Computed values

Formula & Symmetry & System & Functional & Mean atomic volume [Å³/atom] & measured \\
\hline
BiSb3STe5 & Pm & +2.4% uniaxial strain along [001] & r²SCAN+D3(BJ) & 32.5 & - \\
GeBi₄Te₇ & P3̄m1 & uniaxially strained by -2.4% along [112̄0] & optB86b-vdW & 33.0 & - \\
Ca₄MgTe₅ & Immm & - & SevenNet-l3i5+D3(BJ) (machine-learned potential) & 30.0 & - \\
In₅AlP₄As₂ & P3m1 & - & GFN1-xTB (tight binding) & 25.8 & - \\
thortveitite-type scandium pyrogermanate & - & - & rigid-ion Morse (force field) & 12.6 & - \\
MgZn₄SeTe₄ & R3m & under 2 GPa & PET-MAD-S 1.6 (machine-learned potential) & 27.2 & - \\
zincblende Sn₀.₅Ge₀.₅ & - & - & DFT-r2SCAN & 28.8 & - \\
GeBi2Te4 & R-3m & -0.5% uniaxial strain along [0001] & GFN1-xTB (tight binding) & 28.1 & unstrained GeBi2Te4 (R-3m): volume = 29.61 Å³/atom (diffraction) \\